Calculated properties

Crystal  Symmetry  System  Theory  Remark  Result  lab value
orthorhombic La1 O4 Ta1  Cmmm  -  PBEsol  -  volume 14.6 Å³ per atom  La1 O4 Ta1 (Cmc21): volume 13.72 Å³/atom (diffraction)
rhombohedral C2 Hf1 N3 V4  R3m  under 8 GPa  PBEsol  -  lattice constant a 2.944 Å; lattice constant c 35.95 Å; density 8.277 g/cm³; mean distance to the nearest neighbour 2.053 Å; mean distance from the V site to its 6 nearest neighbours 2.054 Å  -
wurtzite ZnS  P63mc  -  PBEsol  -  energy relative to the P3m1 structure 1.99 meV/atom  -
monoclinic Ca2 Mn3 O8  C2/m  -  PBEsol  -  volume 11.3 Å³ per atom  volume 11.53 Å³/atom (diffraction)
Hf1 Se4 W1  -  sheet  PBEsol  -  work function 5.59 eV  -
ScSbO4  I41/amd  on the lattice of ScPO4  WC  -  calculated band gap 2.61 eV  -
rhombohedral Co1 La2 Ni1  R3m  -  rev-vdW-DF2  -  volume 25.4 Å³ per atom  -
rosiaite (PbSb2O6)  -  -  revTPSS  -  volume 14.8 Å³ per atom  volume 14.49 Å³/atom (diffraction)
monoclinic ordered PbZr0.5Ti0.5O3  P21/c  -  PBE  -  calculated smallest direct gap 1.338 eV  -
trigonal ordered CuS0.25Se0.25Te0.5  P3m1  -  MACE-MPA-0 (machine-learned potential)  -  volume 22.5 Å³ per atom  -
trigonal Ni1 Pt1 Ru1 Si6  P3m1  -  PET-OMat-S (machine-learned potential)  -  bulk modulus 147 GPa  -
Mg2Sn3O5  R3m  -  rSCAN  doubtful: it includes the strain energy of another functional's geometry  energy of formation -1.69 eV per atom  -
trigonal As2 Au2 In1 P1  P3m1  -  PBEsol  -  calculated band gap 0.00 eV  -
Mn3Sn  P63/mmc  spins ferromagnetic  PBEsol  -  largest spin moment on one atom 1.635 μB  Mn3Sn (P63/mmc): ordered moment 3 μB (for Mn, by neutron diffraction)
orthorhombic ordered PbZr0.5Hf0.5O3  Pmm2  -  HSE06@PBE  -  calculated band gap 3.25 eV  -
ZrSSe  P2/m  -  PBE+D3(BJ)  -  shear modulus (Hill average) 26.90 GPa; Young's modulus (Hill average) 65.15 GPa  -
orthorhombic Ge1 O6 Si2  C222  +1.6% [001] uniaxial strain, lateral dimensions fixed  rigid-ion Morse (force field)  -  energy relative to the unstrained cell 2.114 meV/atom; uniaxial stress, positive in tension 2.838 GPa  -
tetragonal ordered Ba0.5Ca0.5SnO3  P4/mmm  -  MACE-MPA-0 (machine-learned potential)  -  volume 14.0 Å³ per atom  -
cubic Ag2O  -  biaxial ε_∥ = -2.4%, (001) plane  LAK  -  calculated band gap 0.29 eV  unstrained Ag2O (Pn-3m): band gap 1.4 eV (direct, approximate)
trigonal Al6 As1 P5  P3m1  -  r2SCAN+rVV10  -  mean electron mass 0.34 electron masses  -
cubic SrTiO3  Pm-3m  -  MACE-MPA-0 (machine-learned potential)  -  volume 12.3 Å³ per atom  volume 11.91 Å³/atom (diffraction)
rhombohedral ordered In0.5Ga0.5Se  R3m  -  SevenNet-0+D3(BJ) (machine-learned potential)  -  bulk modulus 31 GPa  -
orthorhombic Nb3 O8 W1  Cmmm  under 12 GPa  PET-MAD-S 1.6 (machine-learned potential)  -  volume 11.1 Å³ per atom  -
rhombohedral As1 Br1 Na1 Y1  R3m  under 2 GPa  BLYP  -  calculated smallest direct gap 2.349 eV  -
orthorhombic Ba4 O15 Pb1 Zr5  Cmmm  -  PBE  -  energy of formation -3.11 eV per atom  -
L10 PdNi  P4/mmm  -  LDA  -  net moment 0.53 μB per atom  -
trigonal ordered In0.5Ga0.5Sb  P3m1  biaxial ε_∥ = +2%, (0001) plane  r2SCAN  -  volume 32.8 Å³ per atom  -
Cs2AgSbCl6 double perovskite  Fm-3m  +1.5% biaxial strain in the (001) plane  PBE  -  energy relative to the unstrained cell 1.818 meV/atom; mean in-plane stress, positive in tension 0.584 GPa  -
Sr2HfRuO6  I4/m  +2.4% uniaxial strain along [110], other dimensions held  revPBE  -  net moment 0.20 μB per atom  -
Ir2RhNiAl4  P4mm  +0.75% biaxial strain in the (001) plane  SevenNet-0 (machine-learned potential)  -  energy relative to the unstrained cell 0.827 meV/atom; mean in-plane stress, positive in tension 1.378 GPa  -
trigonal ordered Mg0.125Hg0.875O  P3m1  -  HSE03  -  calculated band gap 0.00 eV  -
CuAl7  C2/m  -3.6% biaxial strain in the (001) plane  PET-OMat-S (machine-learned potential)  -  energy relative to the unstrained cell 16.63 meV/atom; mean in-plane stress, positive in tension -5.265 GPa  -